Compound	Symmetry	System	Functional	Remark	Highest-frequency Γ mode without LO–TO splitting [cm^-1]	expt.
Cu2AgAl3	P4/mmm	-	DFT (PBEsol)	without LO-TO splitting	276	-
Rh4Pt	I4/m	with the lattice vectors of Rh4Ni	r2SCAN meta-GGA	without LO-TO splitting	247	-
Mg2Sb2O7	C2/m	-	HSEsol	without LO-TO splitting	976	-
rhombohedral Sb2Te3	R-3m	+0.8% uniaxial strain along [1-100]	rVV10	without LO-TO splitting	154	unstrained Sb2Te3 (rhombohedral, R-3m): highest zone-centre phonon 165 cm⁻¹ (Raman spectroscopy)
CaPtAl	P-62m	-	DFT (PBEsol)	without LO-TO splitting	337	-
ordered In0.6Al0.4As	R3m	-	HSE06 hybrid DFT	without LO-TO splitting	369	-
BaPd2Ga	R-3m	-	HSE06 hybrid DFT	without LO-TO splitting	184	-
BeSe2	Pa-3	-	r2SCAN meta-GGA	without LO-TO splitting	310	-
Ba2Zn2OSe2F2	I4/mmm	-	r2SCAN+D4	without LO-TO splitting	346	-
Cu2GaAlO4	Pnnm	-	r2SCAN meta-GGA	without LO-TO splitting	789	-
Mg3Y	Pm-3m	-	WC	without LO-TO splitting	229	-
TaNbPt3	Cmcm	-	HSE06 hybrid DFT	without LO-TO splitting	241	-